First-principles data

[MACE-MPA-0 (machine-learned potential)] Ti2Al3Si (Pm): cell volume per atom = 15 A^3/atom
[PBEsol] face-centered cubic Pd: cell volume per atom = 15 A^3/atom; vs lab value: volume = 14.75 Å³/atom (diffraction)
[LDA] Hg3CdBr8 (Pmm2): cell volume per atom = 30 A^3/atom
[PET-OMat-S (machine-learned potential)] Zn2Mg2SSeTe2 (Pm): cell volume per atom = 27 A^3/atom
[SevenNet-l3i5 (machine-learned potential)] YLaO3 (P2/m): cell volume per atom = 15 A^3/atom
[MACE-MPA-0 (machine-learned potential)] GaTlSeTe (Fmmm): cell volume per atom = 31 A^3/atom
[PBE+D3(BJ)] ZnSn3O4 (Pmm2): cell volume per atom = 17 A^3/atom
[PBE+D3(BJ)] ZrHf2S6 (C2/m): cell volume per atom = 22 A^3/atom
[PBE] TaFeO4 (Cmcm): cell volume per atom = 14 A^3/atom
[PET-OMAD-S (machine-learned potential)] Cd2Hg2ZnTe5 (R3m): cell volume per atom = 33 A^3/atom
[PBEsol] V2ZrCN2 (P3m1): cell volume per atom = 10 A^3/atom
[PBE] Ba2SrSn3O9 (P-3m1): cell volume per atom = 14 A^3/atom
[PBEsol] NbBiSrBaO6 (I-4): cell volume per atom = 15 A^3/atom
[LDA] C (R-3m): cell volume per atom = 9 A^3/atom; vs lab value: C (Fd-3m): volume = 5.67 Å³/atom (diffraction)
[PET-MAD-S 1.6+D3(BJ) (machine-learned potential)] SnZn2GeS6 (R3): cell volume per atom = 19 A^3/atom
[PET-MAD-S 1.6+D3(BJ) (machine-learned potential)] BiSbTe3 (R3m): cell volume per atom = 34 A^3/atom
[rigid-ion Morse (force field)] Ti3SiO8 (Immm): cell volume per atom = 10 A^3/atom
[SevenNet-0 (machine-learned potential)] ZrGe2SiO8 (Pmmm): cell volume per atom = 10 A^3/atom
[PET-OMAD-S (machine-learned potential)] ZrSi2 (Fddd): cell volume per atom = 16 A^3/atom; vs lab value: ZrSi2 (Cmcm): volume = 16.79 Å³/atom (diffraction)
[MACE-MPA-0+D3(BJ) (machine-learned potential)] tetragonal HfO2: cell volume per atom = 11 A^3/atom; vs lab value: HfO2 (P21/c): volume = 11.53 Å³/atom (diffraction)
[SevenNet-l3i5 (machine-learned potential)] Zr3Cu3PdSi2 (P-62m): cell volume per atom = 16 A^3/atom
[PBEsol] rocksalt BiSc (Fm-3m): cell volume per atom = 26 A^3/atom
[r²SCAN] Al3BP4 (P-43m): cell volume per atom = 18 A^3/atom
[MACE-MPA-0 (machine-learned potential)] KScO2 (R-3m): cell volume per atom = 14 A^3/atom
[r²SCAN] In2Mg2Ba4Si3Ge (Fmm2): cell volume per atom = 31 A^3/atom
[PET-OMat-S (machine-learned potential)] AlSc2As3 (Immm): cell volume per atom = 20 A^3/atom
[PBEsol] GeSiO4 (P2_1): cell volume per atom = 15 A^3/atom
[PBEsol] Ti3GeO8 (P3m1): cell volume per atom = 23 A^3/atom
[PBE] InAu3O2 (Pmma): cell volume per atom = 20 A^3/atom
[MACE-MPA-0 (machine-learned potential)] GaVC2 (P63mc): cell volume per atom = 12 A^3/atom
[PBEsol] wurtzite InN: cell volume per atom = 15 A^3/atom; vs lab value: volume = 15.39 Å³/atom (diffraction)
[r²SCAN] Sc3BIn (R-3m): cell volume per atom = 21 A^3/atom; vs lab value: Sc3BIn (Pm-3m): volume = 18.96 Å³/atom (diffraction)